Simulation summary

TPSSh gives monoclinic LiNb₃O₈ (C2/c, #15) a theoretical band-gap energy of 3.90 eV. When LiNb3O8 (P21/c) is measured, the band gap is 3.89 eV (powder, optical absorption edge).
PBEsol+D3(BJ) predicts that cubic Si₃Sb₄ (Fd-3m, #227) has a DOS near EF (about ±0.4 eV) of 0.575 states/eV per atom.